First-principles data

formula	space group	case	functional	result	experiment
hexagonal B₂NZr₂	P6̄m2	-	r2SCAN	bulk elastic modulus 242 GPa	-
CaAgWReO8	P2/c	-	r2SCAN	bulk elastic modulus 65 GPa	-
tetragonal B₅H₂Li₃O₁₀	P4₁2₁2	-	r2SCAN	V/N 8.4 Å³/atom	volume 8.54 Å³/atom (diffraction)
tetragonal Au₂Na₄O	P4/nmm	spin-orbit: if heavy	the bands' velocities (r2SCAN, with PBEsol's spin-orbit correction)	intraband plasma energy at the r2SCAN level 4.54 eV	-
hexagonal N₁₀Nb₇Si₂	P6₃/mmc	-	r2SCAN	density 6.84 g/cc; decomposition energy (negative if stable) 43 meV/atom; cohesive energy (E_coh) 6.65 eV atom⁻¹; electronic DOS g(EF) 0.19 per eV per atom	-
hexagonal CoFe₃Np₂	P6₃/mmc	-	r2SCAN, from the optical spectrum	Drude plasma energy ħω_p 2.83 eV	-
InSb3S6	P21/m	-	r2SCAN+rVV10	V/N 24.9 Å³/atom	-
trigonal BBe₁₂C₅	P3̄m1	spin-orbit: if heavy	phonons alone in r2SCAN, at 300 K	ρph(300 K) from r2SCAN with any SOC correction 23.51 uOhm cm; electron MFP at 300 K (r²SCAN, incl. SOC correction if any) 21.0 nm	-